Computed values

We ran DFT (r2SCAN) on VO(PO4) in Pnma and found that its formation energy is -2.41 eV atom⁻¹. In the lab, VO(PO4) (phase not stated) shows a formation enthalpy of -1658.5 kJ/mol (298 K). We ran DFT (r2SCAN) on CsAc2CuSeS3 in Cmcm, No. 63 and found that its formation energy is -1.92 eV atom⁻¹. We ran hybrid DFT (HSE06) on ZnGa2GeO6 in R3, No. 146 and found that its formation energy is -1.75 eV atom⁻¹. When La2MnCrO6 in C2/m, No. 12 is calculated with DFT (r2SCAN), the formation energy is -3.07 eV atom⁻¹. We ran r²SCAN+rVV10 on Zr2GeTe2 in R-3m, No. 166 and found that its formation energy is -0.99 eV atom⁻¹. We ran r²SCAN+rVV10 on NaBaSeF in P4/nmm, No. 129 and found that its formation energy is -2.66 eV atom⁻¹. When K3TlF4 in Fmm2, No. 42 is calculated with DFT (r2SCAN), the formation energy is -2.65 eV atom⁻¹. We ran DFT (r2SCAN) on ThGa2 in I41/amd, No. 141 and found that its formation energy is -0.74 eV atom⁻¹. Experiment gives ThGa2 (I41/amd) a formation enthalpy of -165.3 kJ/mol (298.15 K, high-temperature gallium solution calorimetry). When NaAsTe2 in R-3m is calculated with r²SCAN+rVV10, the formation energy is -0.41 eV atom⁻¹. When Bi2BrCl7 in Imm2, No. 44 is calculated with r²SCAN+rVV10, the formation energy is -0.94 eV atom⁻¹. We ran DFT (r2SCAN) on La2CdTl in Fm-3m, No. 225 and found that its formation energy is -0.47 eV atom⁻¹. When Na2W2O7 in Cmc21, No. 36 is calculated with r²SCAN+rVV10, the formation energy is -2.35 eV atom⁻¹. In the lab, Na2W2O7 (Cmce) shows a formation enthalpy of -2401 kJ/mol.